Simulation summary

YMg7Zn5 (space group Imm2) by r²SCAN → volume 19.0 Å³/atom
Gd6PoO12 (space group R-3) by r²SCAN → volume 14.6 Å³/atom
CuSe6Br2 (space group P-1) by r2SCAN+rVV10 shifted to the HSE06 gap → refractive index at 589 nm (at 16° from a) 2.48, refractive index at 589 nm (at 28° from c) 3.04, refractive index at 589 nm (at 45° from b) 3.26
Na2BiAcF8 (space group Pmmm) by r²SCAN → hole mass (along a) 1.5 m_e, hole mass (along b) 3.2 m_e
TlOsTaO6 (space group Cm) by r2SCAN shifted to the HSE06 gap → refractive index at 589 nm (at 51° from c) 1.85, refractive index at 589 nm (at 31° from a) 2.47, refractive index at 589 nm (along b) 2.47
Rb3TlNp2Se6 (space group C2/m) by r2SCAN+rVV10 → electrons per atom (filled shells, Np 5f) 3.9, band centre from the valence band top (filled shells, Np 5f) -1.25 eV, electrons per atom (filled shells, Se 4p) 4.7, band centre from the valence band top (filled shells, Se 4p) -2.05 eV
Ca2ZnMoN4 (space group Pmn21) by r²SCAN → gap slope with pressure 17.2 meV/GPa, calculated gap slope with log volume -1.80 eV, calculated least direct gap slope with log volume -2.00 eV, hydrostatic bulk modulus 105 GPa
rhombohedral antimony(III) iodide by HSE06 → calculated band gap 2.61 eV; vs observed: band gap = 2.2 eV
matlockite-type lead bromide fluoride by r2SCAN shifted to the HSE06 gap → refractive index at long wavelengths 2.17, electronic permittivity 4.73, refractive index at 589 nm 2.26, birefringence at long wavelengths 0.170, birefringence at 589 nm 0.198, Abbe number 20
1T-palladium diselenide by r2SCAN+rVV10 → volume 19.9 Å³/atom; vs observed: PdSe2 (Pbca): volume = 21.20 Å³/atom (diffraction)
PrWN3 (space group R3c) by r²SCAN → hole mass (in the ab plane) 1.6 m_e, hole mass (along c) 1.6 m_e
PdPtF6 (space group P21/c) by r²SCAN → mean Bader charge (Pd) 1.41 e, mean Bader charge (Pt) 2.05 e, mean Bader charge (F) -0.58 e
Y2Pd2Cu3 (space group C2/m) by r²SCAN → energy of formation -0.50 eV/atom
Nb2FeCo9 (space group P4/mmm) by r²SCAN → mean Bader basin volume (Nb) 12.2 Å³, mean Bader basin volume (Fe) 10.5 Å³, mean Bader basin volume (Co) 11.7 Å³
Sc4CoAu3 (space group P4/mmm) by r²SCAN → permittivity at 633 nm (ε1) -0.80, permittivity at 633 nm (ε2) 9.1
La6GaGe2 (space group Immm) by r²SCAN → resistivity times mean free path along worst axis 84.5 ×10⁻¹⁶ Ω m², spin polarisation of current -7 %